DFT results

PBE+U predicts that Cr₂PbLiF₉ (space group C2/c, no. 15) has a volume of 13.6 Å³/atom.
PBE0@PBE gives chalcopyrite AgAlSe2 (space group I-42d) (-1.5% biaxial strain in the (100) plane) a theoretical band gap of 2.82 eV. Experimentally, unstrained AgAlSe2 (I-42d) has a band gap of 2.55 eV.
DFT-PBE predicts that clinoenstatite (MgSiO3) (space group P21/c) has a mean electron mass of 0.42 m_e.
MACE-MPA-0 (machine-learned potential) predicts that MoWN₂ (space group P3̄m1, no. 164) ([0001]–[11̄00] shear strain: +3%) has an energy relative to the unstrained cell of 5.962 meV/atom and a shear stress of 6.396 GPa.
vdW-DF-C09 gives Al₃B₅N₈ (space group Imm2, no. 44) (pressure: 3 GPa) a mean electron mass of 0.82 m_e.
MACE-MPA-0 (machine-learned potential) predicts that Hf₃O (space group P312, no. 149) has an energy of formation of -1.41 eV/atom.
PET-OMat-S (machine-learned potential) predicts that Co₂GeSi (space group Pmn2₁, no. 31) has an energy of formation of -0.35 eV/atom.
DFT-PBE gives 2H-AlN (-1% isotropic strain within the (101̄0) plane) a mean electron mass of 0.30 m_e.
optB86b-vdW predicts that AgCuAl2 (space group Pmmm) has a density of states within about 0.2 eV of the Fermi level of 0.250 states/eV per atom and a mean Fermi velocity of 11.13 10⁵ m/s.
r2SCAN+rVV10 gives MoWO₆ (space group P2₁/m, no. 11) a hole mass (harmonic mean over directions) of 1.689 m_e.
DFT (r2SCAN) gives Ag₂SeS (space group R3̄m, no. 166) a density of states within about 0.2 eV of the Fermi level of 0.495 states/eV per atom and a mean Fermi velocity of 7.189 10⁵ m/s.
DFT-PBEsol gives In (space group I-43d) (-1% biaxial strain in the (001) plane) an energy relative to the unstrained cell of 1.362 meV/atom and a mean in-plane stress, positive in tension of -0.573 GPa.